crystal, space group, method, remark, cell volume per atom [Å^3/atom], measured
HgAlGaTe2Se2, No. 1, r2SCAN, -, 30, -
Ti4CSb2, No. 139, r2SCAN+SOC, -, 17, -
Ca2PtAu, No. 11, PBEsol, -, 23, -
Sb5As3Se12, No. 6, r2SCAN+D3(BJ), -, 27, -
ZnCdGa, P4/nmm, vdW-DF3-opt2, -, 19, -
MgYPd, No. 189, r2SCAN, -, 22, -
ordered NaBr0.75Cl0.25, No. 221, rev-vdW-DF2, -, 25, -
La2InGaO6, P21/c, SevenNet-l3i5 (machine-learned potential), -, 13, -
Rb2CdNiF6, No. 225, MACE-MPA-0 (machine-learned potential), not the ground state, 16, -
PdNiIn2, Fm-3m, PBEsol, -, 16, -
CrIrNi, No. 11, PET-OMat-S (machine-learned potential), -, 12, -
rhombohedral lanthanum iron oxide, No. 167, MACE-MPA-0 (machine-learned potential), -, 13, LaFeO3 (Pnma): volume = 12.11 Å³/atom (diffraction)